With DFT-HSE06, we obtain for the Cu1 Rh2 W1 (100) surface (I4/mmm) (5.8 Å film) a theoretical band gap of 0.00 eV. With HISS, we obtain for the (11-20) surface of YScCSe (R3m) (5.4 Å film) a theoretical band gap of 1.41 eV. Calculations on As1 S3 Se2 Zr4 (C2/m) with optB86b-vdW yield a density of states within about 0.4 eV of the Fermi level of 0.430 states/eV per atom. With WC, we obtain for ordered Cs0.25Rb0.75ScS2 (R3m) a mean electron effective mass of 0.74 electron masses. In the lab, PuSb (Fm-3m) shows a volume of 30.15 Å³/atom (diffraction). Calculations on rock-salt plutonium monoantimonide with DFT-r2SCAN yield a volume of 31.3 Å³ per atom. With DFT-HSE06, we obtain for the As2 In1 K2 Li1 (110) surface (Cmce) (4.9 Å film) a theoretical smallest direct gap of 1.334 eV. With PET-MAD-S 1.6 (machine-learned potential), we obtain for Al1 In8 (I4/mmm) a volume of 24.9 Å³ per atom. With DFT-PBEsol, we obtain for Ag-site Mn in Ag2 Mg1 Se4 Sn1 (I-42m) (1 in 10) (remark: doubtful: the moment doesn't fit the electron count, so bands are partly filled on this k-mesh) a net spin moment of the cell of 4.346 μB and a largest spin moment on one atom of 4.053 μB. With HSEsol, we obtain for Ba4 La1 O5 (I4) a density of states within about 0.2 eV of the Fermi level of 0.186 states/eV per atom. Calculations on TiRh2Co (C2/m) with AM05 yield a density of states within about 0.4 eV of the Fermi level of 1.119 states/eV per atom, a spin polarisation near the Fermi level of -5.59 % and a largest spin moment on one atom of 0.189 μB. Calculations on Se-site Te (site 1 of 3) in S4 Se4 Sn3 Ta1 (Pm) (1 in 8) with r2SCAN+D3(BJ) yield a substitution energy of 0.53 eV. Calculations on O-site P (3-fold site) in fergusonite gadolinium niobate (1 in 16) with DFT-PBEsol (remark: doubtful: the run may have ended in a false, metastable or unconverged electronic or spin state) yield a net spin moment of the cell of 29 μB.